{"formula": "beta-silicon nitride", "xc": "r2SCAN+D4", "remark": "doubtful: it includes the strain energy of another functional's geometry", "energy of formation [eV per atom]": -1.4, "experiment": "formation enthalpy -828 kJ/mol (powder, 298.15 K, fluorine combustion calorimetry)"}
{"formula": "Mg3ZnO4", "sg": "Pmmm", "case": "neutral O vacancy (site 2 of 3), 32-atom cell", "xc": "HSE06@PBE", "computed widest gap near the Fermi level [eV]": 3.687, "computed gap between filled and empty levels [eV]": 3.687}
{"formula": "perovskite barium zirconium sulfide", "case": "(001) surface, 6.9 Å thick film", "xc": "PBE", "electron affinity [eV]": 4.3}
{"formula": "In5GaAs2PSb3", "sg": "Pm", "xc": "r2SCAN+rVV10", "remark": "doubtful: it includes the strain energy of another functional's geometry", "energy of mixing from In5GaAs3Sb3 and In5GaP3Sb3 in the Pm structure [meV/atom]": -1.478}